Formula & Space group & Case & Method & Remark & Result & measured \\
\hline
chalcopyrite zinc germanium phosphide & - & - & LC-ωPBE & - & computed largest gap near E$_F$ 6.278 eV; computed energy gap between occupied and unoccupied states 6.278 eV & band gap 2.0 eV (single crystal, absorption edge and electroreflectance) \\
Na4AgI5 & R-3m & neutral I vacancy (site 2 of 3), 30-atom cell & HSE06 hybrid DFT & - & computed largest gap near E$_F$ 2.393 eV; computed energy gap between occupied and unoccupied states 0.300 eV; net spin magnetisation per cell 1 Bohr magnetons; highest spin magnetic moment among all atomic sites 0.022 Bohr magnetons & - \\
CrGa$_2$AlO$_6$ & R3 & neutral Al-on-Cr antisite, supercell of 40 atoms & HSE06 hybrid DFT & - & computed largest gap near E$_F$ 4.941 eV; computed energy gap between occupied and unoccupied states 4.941 eV; net spin magnetisation per cell 9 Bohr magnetons; highest spin magnetic moment among all atomic sites 2.871 Bohr magnetons & - \\
Ge$_5$Si & C2/m & As-on-Si substitution, on 1 of 6 sublattice sites & MGGAC & - & computed largest gap near E$_F$ 1.081 eV; computed energy gap between occupied and unoccupied states 0.000 eV & - \\
ordered Ba$_2$AuAs$_{0.5}$P$_{0.5}$ & P2/m & neutral As vacancy, supercell of 32 atoms & AM05 & doubtful & computed largest gap near E$_F$ 0.303 eV & - \\
Al2TeSe4 & I4/m & neutral Se-on-Te antisite, 28-atom cell & evGW0@PBEsol & - & computed largest gap near E$_F$ 2.339 eV; computed energy gap between occupied and unoccupied states 2.339 eV & - \\
ordered Pb$_2$SnSe$_{0.5}$Te$_{2.5}$ & P3m1 & - & DFT (PBEsol) & - & computed largest gap near E$_F$ 0.301 eV; computed energy gap between occupied and unoccupied states 0.301 eV & - \\
rhombohedral potassium niobate & - & vanadium-on-Nb substitution, 14.3% V doping & PBE0 & - & computed largest gap near E$_F$ 4.633 eV; computed energy gap between occupied and unoccupied states 4.633 eV & - \\
ordered In$_{0.375}$Ga$_{0.625}$Se$_{0.5}$S$_{0.5}$ & P1 & neutral Se vacancy (site 1 of 4), supercell of 32 atoms & SCAN0 & - & computed largest gap near E$_F$ 1.955 eV; computed energy gap between occupied and unoccupied states 1.955 eV & - \\
CsReF$_6$ & R-3 & O-on-F substitution, on 1 of 18 sublattice sites & HSE06 hybrid DFT & - & computed largest gap near E$_F$ 2.933 eV; computed energy gap between occupied and unoccupied states 1.869 eV; net spin magnetisation per cell 5 Bohr magnetons; highest spin magnetic moment among all atomic sites 1.721 Bohr magnetons & - \\
ordered Ga$_{0.6}$Al$_{0.4}$Sb & C2 & Ge-on-Al substitution, on 1 of 8 sublattice sites & HSE06 hybrid DFT & - & computed largest gap near E$_F$ 0.896 eV; computed energy gap between occupied and unoccupied states 0.000 eV & Ga0.6Al0.4Sb (alloy, F-43m): band gap 1.16 eV (300 K, cast ingot, p-type 8.6e17 to 2.8e18 cm-3, optical) \\
Mg$_3$Pb$_3$P$_2$TeO$_{14}$ & P321 & - & WC & - & computed largest gap near E$_F$ 3.374 eV; computed energy gap between occupied and unoccupied states 3.374 eV & band gap 4.96 eV (trigonal) \\
CuBiSe$_2$ & Pnma & Mg-on-Cu substitution, 12.5% Mg doping & r2SCAN meta-GGA & - & computed largest gap near E$_F$ 0.339 eV; computed energy gap between occupied and unoccupied states 0.000 eV & - \\
Fr$_2$YInI$_6$ & Fm-3m & Br-on-I substitution, on 1 of 24 sublattice sites & DD-r²SCANH & - & computed largest gap near E$_F$ 4.125 eV; computed energy gap between occupied and unoccupied states 4.125 eV & - \\
VP$_2$O$_7$ & P1 & - & HSE06 hybrid DFT & - & computed largest gap near E$_F$ 4.218 eV; computed energy gap between occupied and unoccupied states 4.218 eV; highest spin magnetic moment among all atomic sites 0.778 Bohr magnetons & - \\
LaYO2Te & I4mm & S substituting for Te, 1 in 5 & HSEsol & - & computed largest gap near E$_F$ 2.640 eV; computed energy gap between occupied and unoccupied states 2.640 eV & - \\